Task: estimate the DFT-HSE06 result for SrRbPSe4 (No. 11).
Answer: computed least direct gap 2.52 eV and computed band gap with spin-orbit coupling 2.51 eV

Q: What does DFT-HSE06 give for LaYbS3 (Cmcm)?
A: The computed least direct gap is 1.79 eV.
As measured, LaYbS3 (Pnma) has a band gap of 1.6 eV (diffuse reflectance).

Q: What does DFT-HSE06 give for La2ZnRhO6 (P21/c)?
A: The computed least direct gap is 1.55 eV.

Q: What does r²SCAN+U give for Fr4Np3Si4O17 (C2/m)?
A: The computed least direct gap is 0.47 eV and the computed band gap with spin-orbit coupling is 0.40 eV.

Task: estimate the DFT-HSE06 result for BaAgPuO5 (C2/c).
Answer: computed least direct gap 2.27 eV

Q: What does DFT-HSE06 give for VGaMg2O6 (No. 146)?
A: The computed least direct gap is 3.66 eV and the computed band gap with spin-orbit coupling is 3.63 eV.

Task: estimate the DFT-HSE06 result for SnAg2Se3 (No. 44).
Answer: computed least direct gap 0.11 eV, computed band gap with spin-orbit coupling 0.09 eV and computed least direct gap with spin-orbit coupling 0.09 eV
As measured, SnAg2Se3 (phase not stated) has a band gap of 0.81 eV (293 K, photoelectric measurements).

Task: estimate the r²SCAN+U result for usovite-type V2CoCaBa2F14.
Answer: computed least direct gap 1.84 eV

Task: estimate the DFT-HSE06 result for C12H9ClN4OS (No. 2).
Answer: computed least direct gap 3.13 eV and computed band gap with spin-orbit coupling 3.10 eV

Q: What does r²SCAN+rVV10 give for InTlNa2Cl6 (No. 146)?
A: The computed least direct gap is 3.78 eV and the computed band gap with spin-orbit coupling is 3.65 eV.

Task: estimate the DFT-HSE06 result for Ba4MgC4N8F2 (No. 14).
Answer: computed least direct gap 4.98 eV and computed band gap with spin-orbit coupling 4.96 eV

Q: What does GW (G₀W₀@r²SCAN) give for Zr3Ba2O8 (No. 12)?
A: The computed least direct gap is 6.38 eV, the quasiparticle weight at valence top is 0.77, the quasiparticle weight at conduction bottom is 0.81, the computed band gap with spin-orbit coupling is 6.17 eV and the computed least direct gap with spin-orbit coupling is 6.38 eV.